DFT results

GGA-PBEsol run on Ge2Si3C3Sn2 in Cm, neutral Sn vacancy (4-fold site), 30-atom cell finished: mean outward shift of the defect site's first shell of neighbours = 0.163 Å, largest shift of a host atom = 0.454 Å
HSE run on GeTiO3 in R-3, sheet, 2 layers finished: calculated band gap = 2.33 eV
r²SCAN run on AlBAsSb in R3m, neutral arsenic vacancy defect, 28 atoms per supercell, pure elements as reference finished: formation energy = -0.28 eV
GGA-PBE run on β-gallia in C2/m, (100) facet, d_slab = 12.1 Å finished: electron affinity = 5.00 eV; vs experiment: electron affinity = 4 eV (single crystal, (100) face, photoemission spectroscopy)
MACE-MPA-0 (machine-learned potential) run on NiFe4 in C2/m finished: volume = 11.8 Å³ per atom
GGA-PBEsol run on PtSn2, (111) film, about 11 Å thick, with Ag for the outermost Sn finished: calculated band gap = 0.00 eV
r²SCAN run on Al2InN3 in Cmc2_1, neutral indium on the aluminum site (site 1 of 2), supercell size: 24 atoms finished: mean outward shift of the defect site's first shell of neighbours = 0.184 Å, largest shift of a host atom = 0.228 Å
GGA-PBE run on Co3ZnSi5 in P3m1 finished: lowest optical phonon at the zone centre (negative if imaginary) = 88.92 cm⁻¹
r²SCAN run on ordered YSc2.5In0.5N4 in Cmmm finished: formation energy = -1.82 eV per atom
GGA-PBEsol run on InScO3 in R-3, (0001) facet, d_slab = 14.4 Å finished: calculated band gap = 2.95 eV
GGA-PBEsol run on AgAu in P4/mmm, (101) surface, 11.7 Å film finished: density of states within about 0.2 eV of the Fermi level = 0.286 states/eV per atom
GGA-PBEsol run on ordered Cs0.5Rb0.5O in Imm2 finished: transverse speed of sound in a polycrystal = 1.096 km/s, elastic Debye temperature = 129.0 K
PBEsol+SOC run on ScAu2, (001) film, about 13 Å thick, with Ag for the outermost Au finished: work function = 4.41 eV
PET-OMAD-S (machine-learned potential) run on ordered W0.5Mo0.5N in Pnnm, (100) facet, d_slab = 4.9 Å finished: surface energy = 1.81 J/m²
GGA-PBEsol run on w-BN in P63mc, Si substituting for B, 1 in 24 (remark: doubtful) finished: net spin moment of the cell = 0.153 μB, largest spin moment on one atom = 0.009 μB
HSE run on CuIrRb3CsC4 in P3m1, (11-20) facet, d_slab = 5.5 Å finished: ionization energy = 1.41 eV
LDA run on ScNaRbCsF6 in F-43m finished: formation energy = -3.55 eV per atom
vdW-DF-C09 run on PtK2C2 in P-3m1, (11-20) facet, d_slab = 5.1 Å (remark: doubtful: it includes the strain energy of another functional's geometry) finished: surface energy = 0.43 J/m²
MS2 run on Al2Pd in Fm-3m (remark: doubtful: it includes the strain energy of another functional's geometry) finished: formation energy = -0.58 eV per atom
GGA-PBE run on Sn2GeSeTe2 in P3m1, (11-20) facet, d_slab = 4.3 Å finished: calculated band gap = 0.92 eV
PBEsol+D3 run on ordered MgSe0.4Te0.6 in C2/m, (100) facet, d_slab = 18.3 Å finished: electron affinity = 3.99 eV
GGA-PBEsol run on CaPd2Si2 in I4/mmm, (100) surface, 4.2 Å film (remark: doubtful) finished: density of states within about 0.2 eV of the Fermi level = 0.654 states/eV per atom
LDA run on ordered In0.75Ga0.25Te0.25Se0.75 in P3m1, neutral selenium interstitial, 32 atoms per supercell, pure elements as reference (remark: doubtful: it includes the strain energy of another functional's geometry) finished: formation energy = 1.20 eV
PET-OMat-S+D3(BJ) (machine-learned potential) run on ordered In0.25Ga0.75S in P3m1, neutral indium vacancy defect, 32 atoms per supercell, pure elements as reference finished: formation energy = 3.22 eV